Compound & Symmetry & System & Functional & Volume per atom [Å^3/atom] & experiment \\
\hline
AlSbTe & Pnma & - & r2SCAN+rVV10 & 30.9 & - \\
In3AsO7 & Cmcm & - & r2SCAN+rVV10 & 11.3 & - \\
In$_{2}$GeSe$_{4}$ & C2/m & - & HSE06+D3 & 23.9 & - \\
PbZn$_{11}$ & I4$_{1}$/amd & - & r2SCAN meta-GGA & 16.0 & - \\
Ni$_{7}$Mo$_{9}$P$_{6}$ & P$\bar{1}$ & - & r2SCAN meta-GGA & 12.6 & - \\
MgSnF$_{6}$ (magnesium hexafluorostannate) & R$\bar{3}$ & - & r2SCAN meta-GGA & 13.4 & - \\
CaPdSi & P21/c & - & r2SCAN meta-GGA & 19.6 & - \\
HP3-silicon disulfide & - & - & r2SCAN meta-GGA & 22.3 & volume 21.34 Å³/atom (diffraction) \\
InAsTe & Pnma & - & r2SCAN+rVV10 & 30.2 & - \\
In2AsS & P4/mmm & - & r2SCAN meta-GGA & 22.4 & - \\
Ti$_{32}$CuO$_{4}$N$_{12}$ & R$\bar{3}$m & ISPIN = 1 & r2SCAN meta-GGA & 12.5 & - \\
Bi4Ge5IrO18 & Pm & - & r2SCAN meta-GGA & 14.9 & - \\
D024 Pd$_{3}$Hf & P6$_{3}$/mmc & - & r2SCAN+rVV10 & 15.6 & volume 15.57 Å³/atom (diffraction) \\
CoZr$_{2}$P & P2$_{1}$/m & - & r2SCAN meta-GGA & 16.7 & - \\
RuMnAs$_{4}$ & P2/m & - & r2SCAN meta-GGA & 17.2 & - \\
VCu$_{3}$Se$_{2}$S$_{2}$ & Cmm2 & - & r2SCAN meta-GGA & 20.6 & - \\